Simulation summary

[DFT (PBEsol)] In4GaP3Sb2 (space group R3m), -4.5% biaxial strain in the (11-20) plane: volume per atom = 26.4 Å3/atom
[DFT (PBE)] Na3BrI2 (space group P-3m1), +3% biaxial strain in the (0001) plane, other dimensions held: static relative permittivity = 10.1
[DFT-LDA] CdS (space group P6_3mc), +0.5% biaxial strain in the (10-10) plane: conduction-band effective mass = 0.10 m0; vs experimental value: unstrained CdS (phase not stated): electron mass = 0.21 m_e (averaged effective mass)
[PET-MAD-S 1.6 (machine-learned potential)] Sc3BAl2N6 (space group Amm2): minimum optical phonon frequency ω_min at the Γ point (imaginary modes negative) = -657.3 cm-1
[DFT (PBE)] L10 NiZn (space group P4/mmm), +3% biaxial strain in the (001) plane: volume per atom = 12.2 Å3/atom; vs experimental value: unstrained NiZn (P4/mmm): volume = 12.19 Å³/atom (diffraction)
[DFT (PBEsol)] Sc2InAl2N5 (space group R-3m), +2% uniaxial strain along [0001]: E(ε) − E(0) = 5.468 meV per atom, uniaxial stress σ (positive in tension) = 8.608 GPa
[MACE-MPA-0 (machine-learned potential)] Ta2IrCo5 (space group Amm2): enthalpy of formation = -0.30 eV atom⁻¹
[DFT-LDA] GaScN2 (space group Cm): volume per atom = 12.1 Å3/atom
[DFT (PBEsol)] WMoN2 (space group P-3m1): density of states within about 0.2 eV of the Fermi energy = 0.436 states/eV per atom, Fermi-surface average of vF = 7.391 10⁵ m/s
[LAK] ZrTiSi2 (space group Pmc21): density of states within about 0.2 eV of the Fermi energy = 0.257 states/eV per atom
[DFT (PBEsol)] ZnAl2ZrN4 (space group Pm): volume per atom = 11.9 Å3/atom
[DFT (PBE)] PbCaTi2O6 (space group P4/mmm): unit-cell edge length a = 3.923 Å, lattice constant c = 7.859 Å, density = 6.026 g/cm³, mean NN distance = 2.111 Å, shortest bond length from O to its first coordination sphere = 1.922 Å, largest O–ligand distance in the first coordination shell = 2.008 Å
[DFT-LDA] IrIn3 (space group P4_2/mnm): enthalpy of formation = -0.20 eV atom⁻¹
[PET-OMat-S (machine-learned potential)] CaAgCoAs2 (space group I-4m2) (remark: not the ground state): volume per atom = 19.0 Å3/atom
[DFT (PBEsol)] Cd2HgS3 (space group I-4m2): volume per atom = 25.0 Å3/atom
[DFT (PBEsol)] beta-Mg3As2 (space group P-3m1), -2% biaxial strain in the (10-10) plane (remark: doubtful): static relative permittivity = 22.6